AlV3O9 [C2/c]
functional: r2SCAN
bulk modulus B0: 50 GPa

In2 O6 W1 [P212121], interstitial silver
functional: the study of a defect (r2SCAN, against HSE06's band edges)
defect formation energy E_f (EF at midgap, most favorable chemical potentials): 2.24 eV
interstitial incorporation energy of silver from its elemental phase, with the Fermi level at the centre of the band gap: 2.24 eV

Co7 Fe9 [Pm-3m]
functional: r2SCAN
average formation energy E_f for a vacancy set: 1.75 eV

BiZrO4 [P-1], (01-1) surface
functional: r2SCAN+rVV10
VBM depth below vacuum: 6.09 eV

In1 K1 Te2(110) surface [I4/mcm]
functional: r2SCAN
remark: may be polar
surface energy per unit area: 0.64 J m-2

Ce3FeC3 [Cmcm], (010) surface
functional: r2SCAN
surface energy per unit area: 1.01 J m-2

LN-type ZnSnO3
functional: HSE06
HSE06 Fermi surface complexity factor for electrons: 1
smallest principal electron effective mass (HSE06): 0.24 m0
me* (HSE06, heaviest direction): 0.24 m0
assured Nv*K* for electrons (HSE06): 1
assured m*_DOS,e (HSE06): 0.24 m0
minimum vertical separation between the two lowest conduction bands near the CBM (HSE06, up to 5 eV): 4.54 eV

Cl1 Mg1 S2 Sb1(101) surface [C2/m]
functional: r2SCAN+rVV10
surface energy per unit area: 0.35 J m-2

Cd1 Ga4 Sb4 Se1(010) surface [Imm2]
functional: HSE06, as a correction to r2SCAN+rVV10
IP_HSE06: 4.77 eV
E_vac − E_CBM (HSE06, most stable face): 3.77 eV

AlB2-type CaGa2 [P6/mmm], face: (0 0 1)
functional: r2SCAN, with faces that a learned potential relaxed and DFT didn't
5 nm particle formation energy from slabs optimized with a machine learning potential rather than DFT: -0.427 eV atom⁻¹

Co5 Fe1 Ga4 [P4/mmm]
functional: r2SCAN
remark: 87% if the elements aren't told apart
percentage of total facet area from the dominant form in the equilibrium morphology: 52 %

α-Al4SiC4
functional: an optimally tuned hybrid
calculated band-gap energy: 2.20 eV
measured: band gap 2.4 eV (hexagonal, single crystal, UV-Vis-NIR transmittance)

Bi6 O12 Pu1 [R-3]
functional: r2SCAN
magnetic moment per atom: 0.00 μB/atom

Mg2 N3 Nb1 [C2/c]
functional: r2SCAN+rVV10
G: 76 GPa
elastic modulus: 196 GPa

Al1 Pd6 [R-3m]
functional: r2SCAN+rVV10
heat of formation: -0.31 eV atom⁻¹

B1 Cu2 Ga1 S4(102) surface [I-4]
functional: r2SCAN
surface energy per unit area: 0.54 J m-2

Co15 Ga2 Sm2 [R-3m]
functional: r2SCAN
mass per unit volume: 8.87 g/cm^3
ΔE vs. competing phases: 83 meV per atom
density of states at the Fermi energy: 0.65 per eV per atom

Ba2 Bi2 O5 [P21/c]
functional: r2SCAN+rVV10
mass per unit volume: 7.79 g/cm^3
ΔE vs. competing phases: -37 meV per atom
atomization energy per atom: 4.80 eV atom⁻¹

Li1 Nd1 O6 Ti2 [Pmc21]
functional: HSE06
remark: 4f levels left out
calculated band-gap energy: 4.72 eV

F5 K2 Mo1(100) surface [C2/c]
functional: r2SCAN+rVV10
CBM depth below vacuum (semi-local functional): 0.58 eV
ionization energy (IE) calculated with a semilocal XC functional: 3.10 eV

Ag2 O3 Ti1 [C2/m]
functional: HSE06
magnetic moment per atom: 0.00 μB/atom

Cu1 Ni2 Y6 [Immm]
functional: r2SCAN+rVV10
mass per unit volume: 5.52 g/cm^3
ΔE vs. competing phases: 31 meV per atom
atomization energy per atom: 4.64 eV atom⁻¹
density of states at the Fermi energy: 0.85 per eV per atom

double perovskite Sr2InTaO6
functional: r2SCAN
heat of formation: -2.98 eV atom⁻¹

Hf1 Se1 Sn1(100) surface [P4/nmm], slab: large
functional: r2SCAN
H adsorption energy (r2SCAN): -0.48 eV

Cr47C48Te [P-62m], no spin
functional: r2SCAN
mass per unit volume: 6.58 g/cm^3
atomization energy per atom: 5.38 eV atom⁻¹
density of states at the Fermi energy: 0.27 per eV per atom

ordered Hf0.5Zr0.5C(110) surface [P4/mmm]
functional: r2SCAN
work function Φ: 4.14 eV

Ca7Ge3N2 [Cmmm], (100) surface
functional: r2SCAN
work function Φ: 2.49 eV

CuAu-ordered GaSb0.5As0.5
functional: r2SCAN with spin-orbit coupling
Rashba character of the spin texture around the conduction band minimum in r²SCAN: 0.00 %
uniaxial spin fraction at the CB edge (r2SCAN): 50 %
overall weight of one spin axis in the CB-edge spin texture with the r2SCAN meta-GGA: 50 %
valley splitting Δv of the valence band edge at the r²SCAN level: 0.000 meV

Mo4 Ta3 Ti2(001) surface [I4/mmm], slab: large
functional: RPBE
RPBE-calculated adsorption energy E_ads for CO: -2.724 eV

Ag1 In1 Mg2(001) surface [P4/mmm]
functional: r2SCAN
surface energy per unit area: 0.69 J m-2

O32 Pb9 Ti7 [Fmm2], spin-paired calculation
functional: HSE06
mass per unit volume: 7.69 g/cm^3

Nd2PtO4 [I4/mmm], (105) surface
functional: r2SCAN
surface energy per unit area: 0.95 J m-2